Formula, Symmetry, Method, a-axis lattice constant [Å], experimental value
Li15Si4, I-43d, GGA-PBEsol, 10.52, "a = 10.632 Å (123 K, diffraction)"